Simulation summary

At the HSE level, ScNbO4 (I4_1/amd) shows a calculated E_g of 5.1 eV. In the lab, ScNbO4 (monoclinic wolframite-type, P2/c) shows a band gap of 4.8 eV (powder, UV-vis diffuse reflectance).